Q: What does GGA-PBE give for Cs1 K1 O1 (#216)?
A: The V/N is 27.3 Å³/atom.

Task: estimate the PET-MAD-S 1.6 (machine-learned potential) result for Ba2 O6 Sn1 Ti1 (#38) (under biaxial strain of +0.5% in the (001) plane).
Answer: strain-induced change in total energy 0.671 meV/atom and average in-plane normal stress (+ tensile, − compressive) 1.572 GPa

Task: estimate the GGA-PBE result for Ga1 In1 O3 (#194) (remark: without LO-TO splitting).
Answer: highest phonon wavenumber at q = 0 (without LO–TO splitting) 624 cm^-1

Task: estimate the GGA-PBEsol result for O3 Sr1 Ti1 (#99).
Answer: V/N 11.9 Å³/atom
As measured, O3 Sr1 Ti1 (Pm-3m) has a volume of 11.91 Å³/atom (diffraction).